HfNF (space group P21/c)
functional: r²SCANh
formation energy: -2.88 eV atom⁻¹

CsLiCl2 (space group C2/c)
functional: HSE06
calculated VBM–CBM gap: 6.67 eV

FeNbV2O8 (space group P2/m)
functional: r²SCAN+U
mass density: 4.96 g cm⁻³
signed distance to the hull of all other phases (positive above): 25 meV atom⁻¹

Tl2CrBr4 (space group Cmce)
functional: r²SCAN+rVV10 fit to orders, Monte Carlo
Curie temperature from energy mapping: 303 K

Ba2InTaO6 (space group Fm-3m)
functional: HSE06
calculated minimum direct band gap: 5.97 eV

Bi2O2(TeO3) (space group Cm)
functional: r²SCANh
magnetization M: 0.00 μB/atom

HgAu2Se2 (space group C2/m)
functional: HSE06+D3
average volume per atom: 24.0 A^3/atom

Ba2MoO4 (space group I4/mmm)
functional: a test of r²SCAN+U's magnetic order (no splitting calculated)
average altermagnetic splitting ⟨ΔE⟩ from HSE06: 0.000 eV

MnCoRhGe (space group F-43m)
functional: PBE
mass density: 9.23 g cm⁻³
signed distance to the hull of all other phases (positive above): 27 meV atom⁻¹
cohesion energy: 4.89 eV atom⁻¹
total density of states (TDOS) at EF: 0.28 per eV per atom

CsPtO2 (space group C2/m)
functional: r2SCAN
mass density: 6.02 g cm⁻³
cohesion energy: 4.07 eV atom⁻¹

Zr5NiSb3 (space group P63/mcm)
functional: r2SCAN
average volume per atom: 20.6 A^3/atom

NaAcSe2 (space group P-3m1)
functional: r²SCAN+rVV10
formation energy: -1.92 eV atom⁻¹

PaN2 (space group C2/m)
functional: r2SCAN
calculated minimum direct band gap: 1.28 eV

NaLi5YSb3 (space group P6_3mc)
functional: HSE06
average volume per atom: 21.9 A^3/atom

6R-PbI2
functional: vdW-DF-cx
magnetization M: 0.00 μB/atom

LaPO (space group P2_1/m)
functional: r2SCAN
formation energy: -2.51 eV atom⁻¹

Rb2Co2O5 (space group C2/m)
functional: r²SCAN+rVV10
magnetization M: 0.00 μB/atom

TiNbFe4 (space group F-43m)
functional: r2SCAN
average volume per atom: 13.4 A^3/atom

Rb2Sr2Te3 (space group I213)
functional: r²SCAN+rVV10
average volume per atom: 37.8 A^3/atom

Cs2NaTlH6 (space group Fm-3m)
functional: PBE0
calculated VBM–CBM gap: 1.74 eV

Bi2O2(SeO3) (space group Cmc2_1)
functional: an optimally tuned hybrid (PBE-based, with a spin-orbit correction)
calculated difference between the minimum direct gap and the fundamental gap with the optimally tuned hybrid functional: 0.04 eV

CsTcH8 (space group R3m)
functional: r2SCAN
mass density: 2.90 g cm⁻³
signed distance to the hull of all other phases (positive above): 59 meV atom⁻¹
cohesion energy: 2.68 eV atom⁻¹

La4C2IBr4 (space group Immm)
functional: r²SCAN+rVV10
mass density: 5.45 g cm⁻³
signed distance to the hull of all other phases (positive above): 10 meV atom⁻¹
cohesion energy: 5.24 eV atom⁻¹
total density of states (TDOS) at EF: 0.19 per eV per atom

ordered Zr0.5Ti0.5Cu (space group P3m1)
functional: PBE
mass density: 6.98 g cm⁻³
signed distance to the hull of all other phases (positive above): 58 meV atom⁻¹
cohesion energy: 4.74 eV atom⁻¹
total density of states (TDOS) at EF: 0.94 per eV per atom

MnCN2 (space group R-3m)
functional: HSE06
calculated VBM–CBM gap: 3.47 eV
expt.: band gap = 3.4 eV (powder, 295 K, N K-edge X-ray emission and absorption)

LaAuZn (space group P6_3/mmc)
functional: PBE
magnetization M: 0.00 μB/atom

Pd3S4Br2 (space group C2/m)
functional: HSE06
calculated VBM–CBM gap: 1.20 eV

LiVOF (space group P4/mmm)
functional: r2SCAN
maximum local magnetic moment: 2.15 μ_B
spontaneous magnetization: 0.00 T
energy by which FM order is favored over the best competing order: -229 meV per magnetic atom

Na3RhF6 (space group P2_1/c)
functional: PBEsol
formation energy: -2.31 eV atom⁻¹

CuRh2Se4 (space group Fd-3m)
functional: r2SCAN
magnetization M: 0.00 μB/atom

CaBeSiS4 (space group I-4)
functional: PBE
average volume per atom: 21.2 A^3/atom

Tl2AgPTe4 (space group I-42m)
functional: r²SCAN+rVV10
mass density: 7.19 g cm⁻³
signed distance to the hull of all other phases (positive above): 49 meV atom⁻¹
cohesion energy: 2.79 eV atom⁻¹